{"formula": "CuNbO₃", "sg": "R3c", "xc": "PBEsol", "atomic volume [A^3/atom]": 10.9, "experiment": "CuNbO3 (C2/m): volume = 13.54 Å³/atom (diffraction)"}
{"formula": "ordered Si₀.₅Ge₂.₅N₄", "sg": "Pm", "xc": "LDA", "atomic volume [A^3/atom]": 12.0}
{"formula": "ZrO2", "sg": "P42/nmc", "case": "-1.6% biaxial strain in the (001) plane", "xc": "rigid-ion Morse (force field)", "remark": "doubtful", "atomic volume [A^3/atom]": 10.7, "experiment": "unstrained ZrO2 (P42/nmc): volume = 11.16 Å³/atom (diffraction)"}
{"formula": "copper iodide-V", "case": "uniaxial strain ∥ [110]: +2%", "xc": "PET-OMAD-S+D3(BJ) (machine-learned potential)", "atomic volume [A^3/atom]": 23.3, "experiment": "unstrained CuI (F-43m): volume = 29.08 Å³/atom (diffraction)"}
{"formula": "HfZrMoN₃", "sg": "I4mm", "xc": "PBEsol", "atomic volume [A^3/atom]": 11.1}
{"formula": "Ca2Pb3Sn3", "sg": "P-4m2", "case": "+0.75% biaxial strain in the (001) plane", "xc": "PET-OMAD-S (machine-learned potential)", "atomic volume [A^3/atom]": 27.5}
{"formula": "rock-salt SrSe", "sg": "Fm-3m", "xc": "PBE", "atomic volume [A^3/atom]": 31.3, "experiment": "volume = 30.23 Å³/atom (diffraction)"}
{"formula": "LaScHf2O7", "sg": "C2", "case": "+0.8% uniaxial strain along [010]", "xc": "CHGNet 0.3.0 (machine-learned potential)", "atomic volume [A^3/atom]": 16.4}